First-principles data

r2SCAN predicts that orthorhombic Mo₂WTaP₄ (space group Pmm2) ((001) in-plane biaxial strain of -0.8%) has a volume of 15 Å³ per atom.

Experiment gives unstrained Cu2O (Pn-3m) an electron mass of 0.99 m_e. r2SCAN gives cuprite Cu₂O (uniaxially strained by +2% along [110]) a mean electron effective mass of 0.94 electron masses.

revPBE gives CsCl-type AlCo (fixed CoFe cell) (remark: doubtful) a mean Fermi velocity of 2.982 10⁵ m/s.

r2SCAN predicts that rhombohedral NbBiCs₄Br₁₂ (space group R3̄m) has a hole mass (harmonic mean over directions) of 2.303 m_e.

GFN1-xTB (tight binding) predicts that rhombohedral ordered AlP₀.₇₅As₀.₂₅ (space group R3m) (uniaxially strained by -3% along [11̄00]) has a volume of 21 Å³ per atom.

HSE06@PBE predicts that rhombohedral Ta₂LiNaO₆ (space group R3) (uniaxially strained by -4.5% along [112̄0]) has a calculated smallest direct gap of 5.183 eV.

rev-vdW-DF2 gives SnGeS2 (space group R3m) (remark: without LO-TO splitting) a highest zone-center phonon frequency of 237 cm⁻¹.

PET-OMat-S+D3(BJ) (machine-learned potential) gives Ga2SeS (space group Cm) a volume of 23 Å³ per atom.

MACE-MPA-0 (machine-learned potential) predicts that trigonal Al₅GaN₃P₃ (space group P3m1) has an elastic constant C44 of 55.22 GPa, a Poisson's ratio (Hill average) of 0.306, a Vickers hardness (empirical estimate) of 7.864 GPa, a longitudinal speed of sound in a polycrystal of 7.751 km/s, a transverse speed of sound in a polycrystal of 4.100 km/s and an elastic Debye temperature of 551.2 K.

GFN1-xTB (tight binding) gives SnSiGe2 (space group R3m) (+2% biaxial strain in the (10-10) plane) an energy relative to the unstrained cell of 7.150 meV/atom and a mean in-plane stress, positive in tension of 2.166 GPa.

When unstrained MgSe (zinc blende, F-43m) is measured, the band gap is 4.05 eV (300 K). HSE06@PBE predicts that rock-salt MgSe (space group Fm3̄m) ((111) in-plane biaxial strain of -1.2%) has a calculated smallest direct gap of 3.657 eV.

PET-OMat-S (machine-learned potential) gives tetragonal Sn₂KCsCl₆ (space group P4/mmm) a volume of 35 Å³ per atom.

MACE-MPA-0 (machine-learned potential) predicts that WC-type VC ((0001) in-plane biaxial strain of +2%) (remark: without LO-TO splitting) has a highest zone-center phonon frequency of 491 cm⁻¹.

When unstrained Al2FeMn (alloy, Pm-3m) is measured, the saturation moment per atom is 0.4725 μB (5 K, vibrating sample magnetometry). optB86b-vdW gives tetragonal Al₂FeMn (space group P4/mmm) (uniaxially strained by -1.5% along [100]) a net magnetic moment of 0.6 μB per atom.

r2SCAN gives orthorhombic ordered MnSe₀.₅Te₀.₅ (space group C222) a largest spin moment on one atom of 4.123 μB.

PET-OMAD-S (machine-learned potential) predicts that monoclinic B₆P₅As (space group Cm) (remark: without LO-TO splitting) has a highest zone-center phonon frequency of 789 cm⁻¹.

PBE predicts that Tl2MnCoBr6 (space group P-3m1) (+0.75% biaxial strain in the (0001) plane) has a strain normal to the (0001) plane of -0.019 %.

MACE-MPA-0 (machine-learned potential) gives hexagonal NiCo₄Lu (space group P6̄m2) a formation energy of -0.2 eV per atom.

PBEsol gives a 2D slab of Sb₂OS₂ (uniaxial strain of +4.8% in the sheet plane, transverse to the shortest primitive vector) an electron affinity of 3.4 eV.

r2SCAN predicts that paraelectric Ta₂Bi₂SrO₉ (space group I4/mmm) (pressure: 4 GPa) has a change in volume of -2.899 %.

revPBE gives tetragonal CdCaF₄ (space group P4/mmm) ((100) in-plane biaxial strain of +0.8%) a hole mass (harmonic mean over directions) of 2.054 m_e.

PET-MAD-S 1.6 (machine-learned potential) gives AlNbO4 (space group Imm2) (+1% biaxial strain in the (001) plane) an energy relative to the unstrained cell of 1.174 meV/atom and a mean in-plane stress, positive in tension of 1.098 GPa.

PBEsol predicts that rhombohedral Nb₃Ti₂C₂N₃ (space group R3m) (pressure: 6 GPa) has a volume of 10 Å³ per atom.

r2SCAN predicts that trigonal ordered Ga₀.₅Al₀.₅N (space group P3m1) has a mean electron effective mass of 0.27 electron masses.